When orthorhombic NbWRuNi₅ intermetallic [#25] (-1% biaxial strain in the (001) plane) is calculated with r²SCAN, the a-axis lattice constant is 3.598 Å, the b-axis lattice constant is 3.713 Å, the c is 7.326 Å, the calculated density is 11.39 g/cm^3, the average nearest-neighbor distance is 2.545 Å and the shortest Ni nearest-neighbour distance is 2.504 Å.
We ran HSE on HfBaAsPO$_8$ [Cm, #8] and found that its a-axis lattice constant is 8.651 Å, its b-axis lattice constant is 5.430 Å, its c is 7.932 Å, its calculated density is 4.905 g/cm^3, its average nearest-neighbor distance is 1.733 Å and its β angle of the conventional unit cell is 92.63 deg.
When Zn$_2$Cd$_3$S$_3$Te$_2$ [I$\bar{4}$m2, #119] is calculated with GGA-PBEsol, the a-axis lattice constant is 4.182 Å, the c is 29.64 Å, the calculated density is 5.250 g/cm^3 and the average nearest-neighbor distance is 2.509 Å.
We ran HSE on KSbSeTe [R3m, #160] and found that its a-axis lattice constant is 4.317 Å, its c is 24.00 Å, its calculated density is 4.725 g/cm^3 and its average nearest-neighbor distance is 3.047 Å.
When GaNiPtMn [F$\bar{4}$3m, #216] (under an applied pressure of 4 GPa) is calculated with GGA-PBEsol, the a-axis lattice constant is 5.911 Å, the calculated density is 12.17 g/cm^3, the average nearest-neighbor distance is 2.560 Å, the shortest Ni nearest-neighbour distance is 2.560 Å, the largest Ni–ligand distance in the first coordination shell is 2.560 Å and the relative volume change is -1.992 %.
We ran r²SCAN on Ni$_5$Li [P$\bar{6}$2m, #189] and found that its a-axis lattice constant is 4.272 Å, its c is 4.017 Å, its calculated density is 7.857 g/cm^3, its average nearest-neighbor distance is 2.445 Å and its shortest interatomic distance involving Ni is 2.434 Å.
When Y5PAs4 [Immm] (+1.6% biaxial strain in the (001) plane) is calculated with r²SCAN, the a-axis lattice constant is 4.163 Å, the b-axis lattice constant is 5.890 Å, the c is 20.31 Å, the calculated density is 5.170 g/cm^3, the average nearest-neighbor distance is 2.899 Å and the shortest P nearest-neighbour distance is 2.872 Å.
When BaF2 [P63/mmc] (at 8 GPa) is calculated with r²SCAN, the a-axis lattice constant is 4.316 Å, the c is 5.634 Å, the calculated density is 6.405 g/cm^3, the average nearest-neighbor distance is 2.600 Å, the shortest Ba nearest-neighbour distance is 2.492 Å and the largest Ba–ligand distance in the first coordination shell is 2.492 Å. In the lab, BaF2 (cubic, Fm-3m) at ambient pressure shows a density of 4.884 g/cm³ (single crystal, 293 K).
We ran r²SCAN on eta2-CuAl [C2/m, #12] (ε$_{biax}$ = +1.5% in the (001) plane) and found that its a-axis lattice constant is 12.15 Å, its b-axis lattice constant is 4.130 Å, its c is 6.825 Å, its calculated density is 5.388 g/cm^3, its average nearest-neighbor distance is 2.455 Å and its shortest Cu nearest-neighbour distance is 2.398 Å. Experimentally, unstrained CuAl (η, C2/m) has a density of 5.31 g/cm³.
We ran r²SCAN on Ti2MoGe2Si4 [C222] (+0.75% biaxial strain in the (100) plane) and found that its a-axis lattice constant is 4.744 Å, its b-axis lattice constant is 8.334 Å, its c is 6.597 Å, its calculated density is 5.721 g/cm^3, its average nearest-neighbor distance is 2.563 Å and its shortest Ge nearest-neighbour distance is 2.601 Å.
When Pb$_3$CdSSe$_3$ [Amm2, #38] (atomic ordering with Amm2 symmetry) is calculated with r²SCAN, the a-axis lattice constant is 4.278 Å, the b-axis lattice constant is 11.89 Å, the c is 8.671 Å, the calculated density is 7.549 g/cm^3 and the average nearest-neighbor distance is 2.845 Å.
We ran r2SCAN+D3(BJ) on Bi$_2$TeI [R$\bar{3}$m, #166] (ε$_{biax}$ = -1.6% in the (0001) plane) and found that its a-axis lattice constant is 4.311 Å, its c is 56.38 Å, its calculated density is 7.383 g/cm^3, its average nearest-neighbor distance is 3.085 Å, its shortest I nearest-neighbour distance is 3.266 Å and its largest I–ligand distance in the first coordination shell is 3.266 Å. In experiments on unstrained Bi2TeI (R-3m), a = 4.38 Å (XRD).